Calculated properties

crystal & space group & system & lab value & functional & remark & result \\
\hline
MgCdSn2O6 & R3 & at 3 GPa & - & PBE & - & volumetric change -2.212 % \\
hexagonal Sb & P6_3/mmc & - & volume = 25.11 Å³/atom (diffraction) & r2SCAN & - & volume 29.7 Å^3/atom \\
Bi2InSbTe6 & - & two-dimensional (2D) nanosheet & - & PBEsol & doubtful & ionization energy 5.19 eV \\
trigonal MnNiP2 & P-3m1 & using the MnNiAs2 cell parameters & - & PBE & - & N(E) within ~0.2 eV of EF 0.616 states/eV per atom; spin polarisation in the vicinity of the Fermi level -22.12 %; maximum local spin moment 2.746 Bohr magnetons \\
lithium niobite (LiNbO2) & - & (0001) biaxial strain, ε = +0.5% & unstrained LiNbO2 (P63/mmc): volume = 9.66 Å³/atom (diffraction) & MACE-MPA-0 (machine-learned potential) & - & volume 10.2 Å^3/atom \\
monoclinic LuScTa2O8 & Cm & -1% strain applied along the [100] axis & - & PET-MAD-S 1.6 (machine-learned potential) & - & volume 14.1 Å^3/atom \\
triclinic SbI3Cl8 & P-1 & +1% strain applied along the [100] axis & unstrained SbI3Cl8 (P-1): volume = 31.29 Å³/atom (diffraction) & r2SCAN+D3(BJ)-ATM & - & volume 32.2 Å^3/atom \\
hexagonal Ga2TeSe & P6_3mc & - & GaTe0.5Se0.5 (alloy, monoclinic, C2/m): band gap = 1.8 eV (nanostructure, photoluminescence) & PBEsol+D3(BJ) & - & computed Eg 0.25 eV \\
2H-AgInO2 & - & (0001) biaxial strain, ε = -2% & unstrained AgInO2 (R-3m): volume = 14.63 Å³/atom (diffraction) & PET-OMAD-S+D3(BJ) (machine-learned potential) & - & volume 13.9 Å^3/atom \\
tetragonal Li3AlN2 & I4_1/amd & - & Li3AlN2 (cubic, Ia-3): formation enthalpy = -567.8 kJ/mol (298 K, oxide melt solution calorimetry) & PBEsol & - & E_form -0.51 eV atom⁻¹ \\
B1 HfC & - & -1% strain applied along the [001] axis & - & MACE-MPA-0 (machine-learned potential) & - & total energy per atom referenced to zero strain 2.075 meV/atom; σ (uniaxial, tension positive) -5.371 GPa \\
rhombohedral TlGaSeTe & R3m & +3.6% shear deformation between [1-100] and [0001] & - & PET-OMat-S+D3(BJ) (machine-learned potential) & - & total energy per atom referenced to zero strain 1.880 meV/atom; τ_shear 0.569 GPa \\
rhombohedral ScInO3 & R32 & (0001) biaxial strain, ε∥ = +3%, ε⊥ = 0 & - & mBJ & - & computed minimum direct energy gap 4.580 eV \\
W2Se3Te & - & sheet, +2.25% uniaxial strain in its plane, at right angles to a shortest lattice vector & - & PBE0@PBE & doubtful & electron affinity χ 3.34 eV \\
TlGaBi2 & P4/mmm & -1.6% uniaxial strain along [100] & - & PET-OMat-S (machine-learned potential) & - & total energy per atom referenced to zero strain 0.815 meV/atom; σ (uniaxial, tension positive) -0.533 GPa \\
orthorhombic Na2Au4CdS4 & Ibam & - & - & HSE06@PBE & - & computed Eg 2.23 eV \\
monoclinic RuCoNi & C2/m & - & - & r2SCAN & doubtful: two programs disagree under PBEsol & magnetic moment per atom 0.99 μB/atom \\
tetragonal Eu4Co3Ga16 & P4/mmm & - & - & PBE+U & - & magnetic moment per atom 0.00 μB/atom \\
InGaSe2 & - & two-dimensional (2D) nanosheet & - & PBEsol & - & computed Eg 1.52 eV \\
Ti2Pt2GeSi & R3m & +1.6% biaxial strain in the (0001) plane, other dimensions held & - & optB88-vdW & - & computed Eg 0.81 eV \\
Zr4S5Se3 & - & two-dimensional (2D) nanosheet, both in-plane lattice constants changed by +1.6% & - & RPBE & - & ionization energy 5.90 eV \\
InGaAl2N4 & I-4 & at 10 GPa & - & PBE+D3 & - & volume 11.4 Å^3/atom \\
orthorhombic CrSb2 & Fdd2 & (010) biaxial strain, ε = +1.5% & unstrained CrSb2 (I4/mcm): saturation moment per atom = 0.4 μB (saturation moment) & r2SCAN & - & magnetic moment per atom 0.00 μB/atom \\
BaSrIrO4 & I4mm & +3% shear strain between [110] and [001] & - & PBEsol & - & N(E) within ~0.2 eV of EF 0.533 states/eV per atom; total energy per atom referenced to zero strain 2.113 meV/atom; τ_shear 1.570 GPa \\
Sn3Ge5S4Se4 & - & two-dimensional (2D) nanosheet & - & GLLB-SC & - & me* 0.20 mₑ \\
trigonal Be2Zn2S3Se & P3m1 & - & - & SevenNet-0 (machine-learned potential) & - & frequency of the lowest Γ-point optical mode (negative values denote imaginary frequencies) 60.82 cm⁻¹ \\
monoclinic RuCoNi2Si8 & P2/m & (001) biaxial strain, ε∥ = +2.4%, ε⊥ = 0 & - & PET-OMat-S (machine-learned potential) & - & total energy per atom referenced to zero strain 16.39 meV/atom; ⟨σ∥⟩ (tension positive) 7.369 GPa \\
L10 PdFe & P4/mmm & - & - & PBE & - & frequency of the lowest Γ-point optical mode (negative values denote imaginary frequencies) 163.4 cm⁻¹ \\
hexagonal HfZrN2 & P-6m2 & (0001) biaxial strain, ε = +0.8% & - & PBE & - & N(E) within ~0.2 eV of EF 0.262 states/eV per atom; total energy per atom referenced to zero strain 2.577 meV/atom; ⟨σ∥⟩ (tension positive) 4.624 GPa \\
trigonal PtS2 & P-3m1 & - & - & r2SCAN+rVV10 & doubtful: it relaxed to a cell whose proportions differ from the given one's by over 8% & frequency of the lowest Γ-point optical mode (negative values denote imaginary frequencies) 304.3 cm⁻¹ \\
MoS2 & - & two-dimensional (2D) nanosheet & - & PBE & - & ionization energy 5.95 eV \\
monoclinic ScAlGaN3 & Cm & - & - & PBEsol & - & density 4.249 g/cm³; average nearest-neighbor distance 1.933 angstrom; lattice constant a 11.84 angstrom; cell length b 3.261 angstrom; c lattice constant 7.654 angstrom; ∠(a, c) of the conventional cell 103.7 ° \\